{"compound": "orthorhombic nickel monogermanide", "method": "PBEsol", "longest Ge–neighbour distance in the first coordination sphere [Å]": 2.487}
{"compound": "calomel (dimercury dichloride)", "observed": "volume = 27.35 Å³/atom (diffraction)", "method": "rev-vdW-DF2", "average volume per atom [A^3/atom]": 27.9}
{"compound": "moschelite (HgI)", "space_group": "I4/mmm", "system": "+1.5% uniaxial strain along [100]", "method": "BLYP+D3(BJ)", "remark": "doubtful: the gap is so narrow that the bands may be inverted", "CBM effective mass [m_e]": 0.13}
{"compound": "AuScH4", "space_group": "Cmmm, No. 65", "method": "LDA", "DOS near E_F (about ±0.2 eV) [states/eV per atom]": 0.137}
{"compound": "palladium", "system": "under biaxial strain of -3% in the (110) plane", "observed": "unstrained Pd (Fm-3m): volume = 14.71 Å³/atom (diffraction)", "method": "PET-OMAD-S (machine-learned potential)", "average volume per atom [A^3/atom]": 14.3}
{"compound": "Mo3TaS6Se2", "space_group": "P3m1, No. 156", "method": "r2SCAN", "calculated band gap E_g [eV]": 0.00}
{"compound": "In6TeS5", "system": "two-dimensional (2D) nanosheet, uniaxial ε = -1.5% along the shortest lattice translation", "method": "HSE06@PBE", "calculated smallest direct gap [eV]": 2.895}
{"compound": "Li2H2PCl", "space_group": "Amm2, No. 38", "method": "PBE+D3(BJ)", "enthalpy of formation [eV per atom]": -0.68}
{"compound": "PbBi", "space_group": "P4/mmm, No. 123", "method": "PET-OMAD-S (machine-learned potential)", "elastic constant C44 [GPa]": 14.54, "Poisson's ratio (Voigt–Reuss–Hill average)": 0.412, "longitudinal wave velocity of the polycrystalline aggregate [km s⁻¹]": 2.334, "S-wave velocity of the polycrystalline material [km s⁻¹]": 0.904, "Debye characteristic temperature from elastic data [K]": 97.99}
{"compound": "TaNb5N6", "space_group": "Imm2, No. 44", "method": "SevenNet-0 (machine-learned potential)", "arithmetic mean of the Voigt and Reuss shear moduli [GPa]": 152.5, "aggregate Young's modulus Y (VRH) [GPa]": 395.2, "Poisson's ratio (Voigt–Reuss–Hill average)": 0.295, "longitudinal wave velocity of the polycrystalline aggregate [km s⁻¹]": 7.589, "S-wave velocity of the polycrystalline material [km s⁻¹]": 4.090, "Debye characteristic temperature from elastic data [K]": 609.9}
{"compound": "LaGa3B4O12", "space_group": "R32, No. 155", "method": "PBE", "average volume per atom [A^3/atom]": 10.3}
{"compound": "Ru2Ni3Zn", "space_group": "P4/mmm, No. 123", "method": "MACE-MPA-0 (machine-learned potential)", "average volume per atom [A^3/atom]": 12.3}